DFT results

* Au5Ag [C2/m], (110)-oriented surface, film 10.9 angstroms in thickness: PBE density of states within about 0.2 eV of the Fermi level 0.303 states/eV per atom
* ordered ZnTe0.5Se0.5 [Cm]: PBE+U hole mass (harmonic mean over directions) 0.253 m_e
* Sn3GeSSe7 [Pm], two-dimensional (2D) nanosheet, layer count 1: PBE0@PBE calculated smallest direct gap 1.909 eV
* ordered W0.75Mo0.25N [P3m1], neutral B interstitial defect, relative to the pure elements, supercell of 32 atoms: WC (remark: doubtful: it includes the strain energy of another functional's geometry) formation energy 0.2 eV
* thallium indium disulfide-II, (11-20)-oriented surface, film 5.8 angstroms in thickness: LDA (remark: doubtful: it includes the strain energy of another functional's geometry) surface energy 0.6 J/m²
* In5GaTe6, sheet: PBE electron affinity 3.9 eV
* cadmium telluride, (110)-oriented surface, film 6.9 angstroms in thickness: PBE0@PBE electron affinity 3.1 eV [experiment: CdTe (F-43m): electron affinity = 4.4 eV (approximate value)]
* InGa2SbBi2 [P3m1]: r2SCAN lattice constant a 4.547 Å, lattice constant c 11.11 Å
* HfZr2TiO8 [C222], neutral Hf on the Zr site, relative to the pure elements, supercell of 36 atoms: r2SCAN+rVV10 formation energy -0.2 eV
* nickel, neutral O interstitial defect, 27-atom host supercell: PBE density of states within about 0.4 eV of the Fermi level 1.507 states/eV per atom, spin polarisation near the Fermi level -68.59 %, net spin moment of the cell 17.7 μB, largest spin moment on one atom 0.694 μB
* LaY2LuO6 [P3m1], (11-20)-oriented surface, film 5.5 angstroms in thickness: PBEsol surface energy 1.4 J/m²
* Li6GeMoO8 [P2], neutral Li vacancy (site 5 of 6), 32-atom cell: LDA net spin moment of the cell 1 μB, largest spin moment on one atom 0.161 μB
* Mo2Ta2S7Se [P3m1], neutral vacancy on the Mo sublattice (site 1 of 2), relative to the pure elements, supercell of 36 atoms: rev-vdW-DF2 (remark: doubtful: it includes the strain energy of another functional's geometry) formation energy 6.1 eV
* ordered W0.5Mo0.5Se2 [P-6m2], neutral vacancy on the W sublattice, 24-atom host supercell: LDA (remark: doubtful: the moment doesn't fit the electron count, so bands are partly filled on this k-mesh) net spin moment of the cell 0.584 μB, largest spin moment on one atom 0.062 μB
* Mg3HgF8 [P2/m]: PBE volume 13 Å³ per atom
* ZnBi2Se4, two-dimensional (2D) nanosheet: PBEsol ionization potential 5.5 eV
* IrPtO4 [P-3m1], neutral vacancy on the O sublattice (next to 3 Pt), relative to the pure elements, supercell of 24 atoms: PBE+D3(BJ) formation energy 2.3 eV
* cubic mercuric telluride [F-43m], (110)-oriented surface, film 11.8 angstroms in thickness: optB88-vdW electron affinity 4.5 eV [experiment: HgTe (F-43m): electron affinity = 5.5 eV]
* CaSn [Cmcm]: PBE (remark: doubtful) mean Fermi velocity 3.912 10⁵ m/s
* beta-molybdenum disilicide: r2SCAN+D3(BJ) volume 13 Å³ per atom [experiment: MoSi2 (I4/mmm): volume = 13.42 Å³/atom (diffraction)]
* YF3 [P-3m1], (10-10) surface, 10.2 Å film: PBEsol ionization potential 8.9 eV
* cubic perovskite BaNbO3 [Pm-3m]: MACE-MPA-0 (machine-learned potential) volume 14 Å³ per atom [experiment: volume = 13.18 Å³/atom (diffraction)]
* ordered Mg0.5Zn0.5O [P3m1], (11-20)-oriented surface, film 4.9 angstroms in thickness: PBEsol electron affinity 3.6 eV
* CdTeMoO6 [P-421m], two-dimensional (2D) nanosheet, layer count 1: SCAN electron affinity 4.8 eV
* CdO [F-43m], (110) surface, 3.6 Å film: HSE06 calculated band gap 2.2 eV [experiment: bulk CdO (phase not stated): band gap = 0.84 eV (indirect)]
* yttrium niobate [P2/c], Mo substituting for Nb, site fraction 1/4: PBEsol substitution energy 3.3 eV
* scheelite-type silver pertechnetate: PW91 volume 14 Å³ per atom [experiment: volume = 13.84 Å³/atom (100 K, diffraction)]
* omega-phase titanium, (0001)-oriented surface, film 12.1 angstroms in thickness: PBE density of states within about 0.2 eV of the Fermi level 0.971 states/eV per atom
* ordered W0.4Mo0.6 [C2/m], (100)-oriented surface, film 19.4 angstroms in thickness: r2SCAN (remark: doubtful: it includes the strain energy of another functional's geometry) surface energy 3.2 J/m²
* InGa2Al2As5 [R3m]: PBE lowest optical phonon at the zone centre (negative if imaginary) 38.05 cm⁻¹
* AlB2-type ThAl2, (11-20)-oriented surface, film 6.6 angstroms in thickness: PBEsol work function 4.1 eV
* Ga2NAs [P3m1], (11-20)-oriented surface, film 9.0 angstroms in thickness: PBEsol electron affinity 4.5 eV